Computed values

Compound & Space group & System & Functional & Remark & Result & lab value \\
\hline
GaAlPSb & P-4m2 & at 3 GPa & MN15 & - & computed smallest direct gap 2.249 eV & - \\
LaCoH6 & R-3m & -0.5% biaxial strain in the (0001) plane & DFT (LDA) & - & elastic strain energy 0.225 meV atom⁻¹; mean in-plane stress σ∥ (positive = tensile) -0.928 GPa & - \\
MgCd4S2Se3 & Imm2 & - & DFT (LDA) & - & ΔHf -0.72 eV atom⁻¹ & - \\
Heusler TiNi2Ga & - & - & DFT (LDA) & - & average DOS within approximately ±0.2 eV of the Fermi level 0.813 states/eV per atom; average vF 2.904 10⁵ m/s & - \\
Sr2Fe2OS2Cl2 & I4/mmm & +2% uniaxial strain along [001] & MACE-MPA-0 (machine-learned potential) & - & lowest optical phonon frequency at Γ (imaginary shown as negative) -42.34 cm⁻¹ & - \\
Ba2CdC3N6 & C2/m & - & DFT-PBEsol & - & εs 11.1 & - \\
Li6YLuAs4 & C2/m & +3% biaxial strain in the (100) plane & DFT-HSE06 & without LO-TO splitting & highest optical phonon frequency at Γ 433 cm⁻¹ & - \\
CaGeTe2 & P4/mmm & - & MS-PBEl & doubtful & directional harmonic mean hole mass ⟨1/mh*⟩⁻¹ 0.126 m_0 & - \\
MgHg2BeZn2S6 & Cm & - & DFT-PBEsol & doubtful & εs 11.0 & - \\
CdSbP & I212121 & - & DFT-r2SCAN & - & computed band gap 0.25 eV & - \\
BaCaS2 & R-3m & - & DFT-HSE06 & without LO-TO splitting & highest optical phonon frequency at Γ 249 cm⁻¹ & - \\
Ta6C5 & C2/m & - & SevenNet-l3i5 (machine-learned potential) & - & mean atomic volume 12.2 Å³/atom & - \\
Ir2ZnGe & P4/mmm & - & DFT-PBEsol & - & (ρλ)_ab 15.22 10⁻¹⁶ Ω m²; bulk resistivity × MFP, c direction 23.47 10⁻¹⁶ Ω m²; Poisson's ratio νH in the Hill approximation 0.395; aggregate compressional wave velocity VP 4.441 km s⁻¹; polycrystalline transverse sound velocity 1.848 km s⁻¹; Debye temperature (elastic) 259.9 K & - \\
Mg3ZnSe4 & Amm2 & +1% biaxial strain in the (010) plane & r2SCAN+D4 & - & ε∞ (isotropic average) 4.516; polarization-averaged long-wavelength refractive index 2.125 & - \\
Ti3S2Se4 & P3m1 & - & r2SCAN+D3(BJ) & without LO-TO splitting & highest optical phonon frequency at Γ 366 cm⁻¹ & - \\
TiVMoCo & F-43m & - & SG4 & without LO-TO splitting & highest optical phonon frequency at Γ 271 cm⁻¹ & - \\
CaO & P63/mmc & -0.75% biaxial strain in the (0001) plane & DFT-PBEsol & without LO-TO splitting & highest optical phonon frequency at Γ 528 cm⁻¹ & unstrained CaO (Fm-3m): highest zone-centre phonon = 295 cm⁻¹ (infrared dielectric response) \\
PtPdNi2Si2 & P4mm & - & DFT-r2SCAN & - & electron-phonon resistivity at 300 K 10.9 μΩ·cm & - \\
low quartz (SiO2) & - & at 3 GPa & DFT-r2SCAN & - & relative volume variation -6.406 % & - \\
Si3Ge2Sn & I-4m2 & - & DFT-PBEsol & - & C44 56.33 GPa; Poisson's ratio νH in the Hill approximation 0.243; Vickers hardness predicted by an empirical model 6.899 GPa; aggregate compressional wave velocity VP 5.667 km s⁻¹; polycrystalline transverse sound velocity 3.300 km s⁻¹; Debye temperature (elastic) 383.4 K & - \\
TaVMoRu & P4mm & +1% biaxial strain in the (100) plane & DFT-r2SCAN & - & c lattice constant 6.289 Å; density 11.67 g/cc; average distance from each atom to its closest neighbor 2.674 Å; shortest V–neighbor distance in the first coordination shell 2.635 Å; d_max from V to its first coordination shell 2.708 Å; perpendicular strain ε⊥ along the (100) normal -0.622 % & - \\
Bi4Se4IBr3 & Cm & - & rVV10 & - & ΔHf -0.66 eV atom⁻¹ & - \\
PbGe2Si7 & R3m & - & PET-OMat-S (machine-learned potential) & - & B0 68 GPa & - \\
LiBaZnF6 & P312 & - & PET-MAD-S 1.6 (machine-learned potential) & - & shear modulus (VRH average) 18.49 GPa; Young's modulus E in the Hill approximation 49.29 GPa; C11 73.78 GPa; C12 37.70 GPa; C13 34.45 GPa; C33 81.91 GPa & - \\
AgSb & Amm2 & - & DFT-r2SCAN & - & mean atomic volume 23.9 Å³/atom & - \\
Ba2Pt & R-3m & - & DFT-PBEsol & - & B0 15 GPa & - \\
SrPtO3 & Imma & - & DFT-PBEsol & - & mean atomic volume 12.3 Å³/atom & - \\
MgZnSeTe & R3m & -0.8% biaxial strain in the (0001) plane & DFT-r2SCAN & - & computed band gap 2.17 eV & - \\
Ga3AlSb3N & Pmm2 & - & PET-OMat-S (machine-learned potential) & without LO-TO splitting & highest optical phonon frequency at Γ 462 cm⁻¹ & - \\
Ti2MoGe2 & C2/m & - & DFT-r2SCAN & - & ⟨dNN⟩ (Ge site, 12-fold coordination) 2.893 Å & - \\
CdHg3ZnS5 & R3m & - & DFT-r2SCAN & - & mean atomic volume 24.6 Å³/atom & - \\
Pd2Au2Zn & I4/mmm & - & DFT-PBEsol & - & (ρλ)_ab 10.76 10⁻¹⁶ Ω m²; bulk resistivity × MFP, c direction 11.10 10⁻¹⁶ Ω m²; Poisson's ratio νH in the Hill approximation 0.376; aggregate compressional wave velocity VP 4.043 km s⁻¹; polycrystalline transverse sound velocity 1.800 km s⁻¹; Debye temperature (elastic) 244.3 K & - \\